{"compound": "Ga₂Se₂Te", "space_group": "I4₁md, #109", "system": "biaxially strained by +1.5% in the (100) plane", "method": "r2SCAN meta-GGA", "volume [Å³/atom]": 29.9, "measured": "unstrained Ga2Se2Te (I41md): volume 28.26 Å³/atom (diffraction)"}
{"compound": "Pt₂TiS₂Se₄", "space_group": "P3m1, #156", "method": "optB88-vdW", "remark": "doubtful: it includes the strain energy of another functional's geometry", "formation energy [eV/atom]": -0.68}